First-principles data

Compound	Space group	Case	experiment	Method	Remark	Result
LiVSe2	R3m	Fe-on-vanadium substitution, substitution level 1/7	-	r²SCAN	doubtful	calculated width of the largest electronic gap close to EF 0.426 eV; calculated HOMO-LUMO gap 0.426 eV
KLa2TaO6	C2/m	S-on-O substitution (site 1 of 4), substitution level 1/24	-	r2SCAN0	-	calculated width of the largest electronic gap close to EF 5.386 eV; calculated HOMO-LUMO gap 5.386 eV
CsF2	I4/mmm	-	-	HSE06	-	calculated width of the largest electronic gap close to EF 3.682 eV; calculated HOMO-LUMO gap 3.682 eV
BaSrNiMoO6	F-43m	-	-	HSEsol	-	calculated width of the largest electronic gap close to EF 3.005 eV; calculated HOMO-LUMO gap 3.005 eV; largest atomic spin magnetic moment 1.720 Bohr magnetons
Sc6TeO12	R-3	Ti substituting for Sc, 1 in 12	-	r²SCAN	-	calculated width of the largest electronic gap close to EF 2.210 eV; calculated HOMO-LUMO gap 0.630 eV
TlNbOF4	C2	-	-	GW (G0W0 from r2SCAN)	-	calculated width of the largest electronic gap close to EF 7.150 eV; calculated HOMO-LUMO gap 7.150 eV
CsRbAg2HfSe4	P2	-	-	DD-r2SCANH	-	calculated width of the largest electronic gap close to EF 3.430 eV; calculated HOMO-LUMO gap 3.430 eV
CsMg3CdAs3	Pmm2	neutral Mg-on-Cd antisite, 32-atom supercell	-	B1WC	-	calculated width of the largest electronic gap close to EF 1.838 eV; calculated HOMO-LUMO gap 1.838 eV
As2Te3	P-1	-	As2Te3 (amorphous): optical gap = 0.83 eV (298 K, from (αħω)^1/2 extrapolation)	r2SCAN+D3(BJ)	-	calculated width of the largest electronic gap close to EF 0.279 eV; calculated HOMO-LUMO gap 0.279 eV
β-Y2Si2O7	C2/m	Li-on-Si substitution, substitution level 1/6	-	r²SCAN	-	calculated width of the largest electronic gap close to EF 4.011 eV; calculated HOMO-LUMO gap 0.358 eV
AgAuS	P21/m	Te-on-S substitution, substitution level 1/12	-	r2SCAN+D3(BJ)	-	calculated width of the largest electronic gap close to EF 0.553 eV; calculated HOMO-LUMO gap 0.553 eV
La3CuGeS7	P63	P substituting for S (site 2 of 3), 1 in 14	undoped La3CuGeS7 (hexagonal, P63): band gap = 2.57 eV (approximate)	GW (G0W0 from HSE06)	-	calculated width of the largest electronic gap close to EF 1.370 eV
Li2CaPbCl6	R3	neutral Pb-on-Li antisite (site 2 of 2), 30-atom supercell	-	GGA-PBEsol	-	calculated width of the largest electronic gap close to EF 2.325 eV; calculated HOMO-LUMO gap 0.549 eV
Ca6ZrSe8	I4/mmm	P-on-Se substitution (6-fold site), substitution level 1/16	-	HSE06	-	calculated width of the largest electronic gap close to EF 2.196 eV; calculated HOMO-LUMO gap 0.000 eV
rutile SnO2	-	-	band gap = 3.5 eV (rutile)	TPSS	-	calculated width of the largest electronic gap close to EF 0.973 eV; calculated HOMO-LUMO gap 0.973 eV
MgCrP2O7	C2	neutral vacant O site (site 4 of 4), 33-atom supercell	-	DD-r2SCANH	-	calculated width of the largest electronic gap close to EF 5.749 eV; calculated HOMO-LUMO gap 5.749 eV; net μ_spin per cell 12 Bohr magnetons; largest atomic spin magnetic moment 3.420 Bohr magnetons
Y3Sc2InN6	Cm	Pb substituting for Y (site 2 of 3), 1 in 6	-	r2SCAN+SOC	-	calculated width of the largest electronic gap close to EF 0.316 eV; calculated HOMO-LUMO gap 0.000 eV
GaB4As5	Cm	-	-	DD-r2SCANH	-	calculated width of the largest electronic gap close to EF 1.120 eV; calculated HOMO-LUMO gap 1.120 eV
RbK2LaBr6	R3	Y-on-La substitution, substitution level 1/4	-	r2SCAN+D3(BJ)-ATM	-	calculated width of the largest electronic gap close to EF 4.562 eV; calculated HOMO-LUMO gap 4.562 eV
LiCd2AlSe4	I-4	-	-	r²SCAN	-	calculated width of the largest electronic gap close to EF 2.208 eV; calculated HOMO-LUMO gap 2.208 eV
KBr3	R-3m	Cl substituting for Br (2-fold site), 1 in 24	-	vdW-DF3-opt2	-	calculated width of the largest electronic gap close to EF 1.737 eV; calculated HOMO-LUMO gap 1.737 eV
SrSiO3	Pm-3m	-	-	GGA-PBEsol	-	calculated width of the largest electronic gap close to EF 2.968 eV; calculated HOMO-LUMO gap 2.968 eV
BaCu3InS4	Ama2	Ge substituting for In, 1 in 4	undoped BaCu3InS4 (Ama2): band gap = 2.02 eV (UV-vis diffuse reflectance)	HLE16	-	calculated width of the largest electronic gap close to EF 1.346 eV; calculated HOMO-LUMO gap 0.000 eV
elpasolite Rb2NaCuF6	-	-	-	DD-r2SCANH	doubtful	calculated width of the largest electronic gap close to EF 6.866 eV
KGeCl3	P21/m	In-on-Ge substitution, substitution level 1/6	-	LDA	-	calculated width of the largest electronic gap close to EF 2.152 eV; calculated HOMO-LUMO gap 0.345 eV
RbBeCl3	Cmc21	neutral F interstitial, 30-atom supercell	-	GGA-PBEsol	-	calculated width of the largest electronic gap close to EF 4.570 eV; calculated HOMO-LUMO gap 0.737 eV
Cd2Zn2SeTe3	Pm	neutral Cd-on-Zn antisite (next to 1 Se and 3 Te), 32-atom cell	-	r2SCANh	-	calculated width of the largest electronic gap close to EF 1.791 eV; calculated HOMO-LUMO gap 1.791 eV
CsAlCl4	Pnma	S-on-Cl substitution (site 1 of 3), substitution level 1/32	-	PBEsol+D3(BJ)	-	calculated width of the largest electronic gap close to EF 3.696 eV; calculated HOMO-LUMO gap 0.517 eV
titanite-type CaGe2O5	C2/c	Sn substituting for Ca, 1 in 4	-	r²SCAN	-	calculated width of the largest electronic gap close to EF 2.425 eV; calculated HOMO-LUMO gap 2.425 eV
Ca4Sb2S	I-42d	-	-	HSE06	-	calculated width of the largest electronic gap close to EF 1.736 eV; calculated HOMO-LUMO gap 1.736 eV
InGa5P6	Pmm2	-	-	r2SCAN+D3(BJ)	-	calculated width of the largest electronic gap close to EF 1.780 eV; calculated HOMO-LUMO gap 1.780 eV
BaMgBiH	P3m1	neutral H vacancy, 32-atom cell	-	GW (G0W0 from HSE06)	-	calculated width of the largest electronic gap close to EF 0.959 eV; calculated HOMO-LUMO gap 0.762 eV